DFT-HSE06 predicts that hexagonal Ti₆Ga₂C in P-62m has a calculated band gap of 0.0 eV.
Experiment gives HfS2 (P-3m1) a = 3.635 Å (CdI2 type) and a density of 6.03 g/cm³. r2SCAN+D3(BJ) predicts that 1T-hafnium disulfide has a cell length a of 3.629 Å, a c of 5.878 Å, a mass per unit volume of 6.008 g/cm3, a nearest-neighbor distance averaged over all atoms of 2.540 Å, a shortest center-to-vertex distance in the S coordination polyhedron of 2.540 Å and a longest center-to-vertex distance in the S coordination polyhedron of 2.540 Å.
DFT-r2SCAN predicts that cubic ZrCoAs in F-43m (biaxial ε∥ = +2.4%, (001) plane) has a strain-induced change in total energy of 18.05 meV/atom and an average in-plane normal stress (+ tensile, − compressive) of 7.226 GPa.
r2SCAN+D3(BJ)-ATM predicts that tetragonal LaBi₂O₄Br in P4/mmm (uniaxial ε_[100] = +1.6%, ε⊥ = 0) (remark: without LO-TO splitting) has a top zone-centre optical mode of 507 cm^-1.
EAM (force field) predicts that monoclinic AuAg₂ in C2/m (remark: without LO-TO splitting) has a top zone-centre optical mode of 168 cm^-1.
mTASK predicts that Na2MnSnI6 in R3 has a maximum site-projected spin moment of 4.636 μB.
OFR2 gives ZrSe in P63/mmc a density of states N(E) averaged over approximately EF ± 0.2 eV of 0.383 states/eV per atom, a Drude ħω_p (rms average over x, y and z) of 3.267 eV, a ħω_p,ab of 3.223 eV, a c-axis Drude plasma frequency of 3.354 eV, a bulk resistivity × MFP, directional mean of 24.69 10⁻¹⁶ Ω m² and an in-plane ρ0 × λ (⊥ c) of 25.71 10⁻¹⁶ Ω m².
DFT-HSE06 predicts that trigonal ordered Mg₀.₆₂₅Hg₀.₃₇₅S in P3m1 has a calculated band gap of 1.7 eV.
As measured, LaLuO3 (Pnma) has an optical gap of 5.6 eV (at an unstated temperature, on a single crystal). ωB97X predicts that orthorhombic lanthanum lutetium oxide (LaLuO₃) in Pnma ((001)-plane biaxial strain: +2%, cell clamped out of plane) has a calculated smallest direct gap of 11.17 eV.
DFT-HSE06 predicts that tetragonal Sr₂PtH₄ in I4/mmm (biaxial ε∥ = +1%, (001) plane) has a calculated smallest direct gap of 1.901 eV, a strain-induced change in total energy of 0.847 meV/atom and an average in-plane normal stress (+ tensile, − compressive) of 0.902 GPa.
DFT-r2SCAN gives tetragonal CaSnS₂ in P4/mmm ((001)-plane biaxial strain: +3%, cell clamped out of plane) a strain-induced change in total energy of 19.09 meV/atom and an average in-plane normal stress (+ tensile, − compressive) of 3.916 GPa.
DFT-PBEsol predicts that trigonal Ca₂OsO₆ in P-3 (remark: doubtful: two programs disagree under PBEsol) has a calculated smallest direct gap of 1.142 eV.
DFT-PBEsol gives rhombohedral InBPSb in R3m (under uniaxial strain of -0.5% in the [0001] direction) a cell volume per atom of 21 Å3/atom.
DFT-PBEsol gives tetragonal Li₄BaN₂ in I4₁/amd a frequency of the lowest Γ-point optical mode (negative values denote imaginary frequencies) of 51.39 cm^-1.
DFT-HSE06 gives orthorhombic Ba₄P₂O in Cmce (biaxial ε∥ = -1%, (001) plane) a calculated smallest direct gap of 1.656 eV, a strain-induced change in total energy of 1.216 meV/atom and an average in-plane normal stress (+ tensile, − compressive) of -0.625 GPa.
DFT-PBEsol predicts that MgY3C in Pm-3m has a cell volume per atom of 24 Å3/atom.
DFT-r2SCAN gives cubic TiCu₂ in Fd-3m a ΔHf of -0.1 eV atom⁻¹.
DFT-HSE06 predicts that tetragonal MgAg₂GeS₄ in I-42m has a cell volume per atom of 23 Å3/atom.
DFT-r2SCAN predicts that tetragonal LiKSO₄ in I-4 has a calculated band gap of 6.1 eV.
EAM (force field) gives FeCu2Pt in P4/mmm a highest Γ-point phonon frequency of the simulation cell of 274.8 cm^-1.
r2SCAN+D3(BJ) predicts that cubic Mg₆ZrO₈ in Fm-3m has a ΔHf of -3.0 eV atom⁻¹.
PET-MAD-S 1.6 (machine-learned potential) gives monoclinic Ti₂HfMoC₄ in P2/m a polycrystalline shear modulus in the Voigt-Reuss-Hill approximation of 159.7 GPa, a VRH-averaged elastic modulus E of 396.8 GPa, a ν (Hill average) of 0.242, a longitudinal acoustic velocity (polycrystalline average) of 7.614 km s⁻¹, a vt (polycrystal) of 4.441 km s⁻¹ and a Debye temperature derived from elastic moduli of 665.1 K.
DFT-r2SCAN predicts that scheelite-type hafnium germanate (biaxial ε∥ = -1.2%, (001) plane) (remark: without LO-TO splitting) has a top zone-centre optical mode of 820 cm^-1.
DFT-PBEsol predicts that LaZnGa2 in R-3m (remark: without LO-TO splitting) has a top zone-centre optical mode of 204 cm^-1.